Compound	Space group	Case	experimental value	Theory	Theoretical band gap [eV]
monoclinic Mg<sub>2</sub>Pd<sub>2</sub>Ga<sub>3</sub> intermetallic	C2/m	-	-	HSE06	0.00
Co4Zn	I4/m	(101) surface, 8.9 Å film	-	HSE06	0.00
Zr2Si	I4/mcm	-	band gap = 0 eV (tetragonal, metallic, no gap)	PBEsol	0.00
Hf2S3Te	C2/m	sheet, 1 layer	-	r2SCAN	0.25
fergusonite yttrium niobate	C2/c	-	band gap = 4.55 eV (monoclinic fergusonite, powder, UV-vis diffuse reflectance)	DD-RSH-CAM	6.31
tetragonal Zr<sub>4</sub>PdAg intermetallic	P4/mmm	(101) surface, 12.6 Å thin film	-	mBEEF	0.00
tetragonal AgAl intermetallic	P4/mmm	(100) surface, 7.1 Å thin film	-	PBEsol	0.00
monoclinic indium aluminum antimonide (InAl<sub>3</sub>Sb<sub>4</sub>)	Cm	(010) surface, 11.1 Å thin film	-	HSE06	1.12
monoclinic Hf<sub>3</sub>ZrNi<sub>4</sub>Ga<sub>2</sub>BiSb	C2	-	-	HSEsol	0.55
(11-20)-oriented trigonal GaAl<sub>3</sub>As<sub>3</sub>Sb surface	P3m1	10.2 Å thin film	-	PBEsol	1.02
triclinic Sb<sub>2</sub>SeTe<sub>2</sub>	P-1	atomically thin sheet, 2 monolayers	bulk Sb2SeTe2 (alloy, R-3m): band gap = 0.24 eV (300 K, infrared transmission)	LAK	0.66
hexagonal Ir<sub>3</sub>Rh intermetallic	P6<sub>3</sub>/mmc	-	-	HSE06	0.00
rhombohedral Ta<sub>5</sub>Nb<sub>2</sub>Co<sub>6</sub> intermetallic	R-3m	(10-11) surface, 4.2 Å thin film	-	HSE03	0.00
tetragonal CaPdCuGa<sub>2</sub> intermetallic	I-4m2	(100) surface, 4.2 Å thin film	-	r2SCAN+SOC	0.00
tetragonal gallium aluminum arsenide (Ga<sub>4</sub>AlAs<sub>5</sub>)	I-4	(100) surface, 9.0 Å thin film	Al0.2Ga0.8As (alloy, F-43m): band gap = 1.76 eV (film, low temperature, -400 mV bias, photocurrent onset)	r2SCAN	1.01
monoclinic scandium hafnium nitride (Sc<sub>3</sub>Hf<sub>2</sub>N<sub>4</sub>)	C2/m	-	-	HISS	0.00
Rb2PdBr4Cl2	I4/mmm	(101) surface, 17.6 Å film	-	HSE06	1.72
tetragonal Rh<sub>3</sub>Cu intermetallic	I4/mmm	(100) surface, 7.5 Å thin film	-	HSE06	0.00
rhombohedral Fe<sub>4</sub>Ni intermetallic	R-3m	(10-11) surface, 6.3 Å thin film	-	PBEsol+DMFT	0.00
tetragonal potassium cadmium tin sulfide (K<sub>2</sub>CdSnS<sub>4</sub>)	I-4	(100) surface, 18.1 Å thin film	bulk K2CdSnS4 (monoclinic): band gap = 2.2 eV	HSE06	2.89
Nb₂WCrC₂	P4mm	-	-	HSE06	0.00
ScAlN2	P4/nmm	-	-	SCAN+rVV10	0.62
trigonal Sc<sub>3</sub>Ir<sub>2</sub>Co intermetallic	P-3m1	(10-10) surface, 11.6 Å thin film	-	HISS	0.00
tetragonal strontium calcium niobium oxide (SrCaNb<sub>2</sub>O<sub>6</sub>)	I-42m	(100) surface, 8.4 Å thin film	-	HSE06	0.00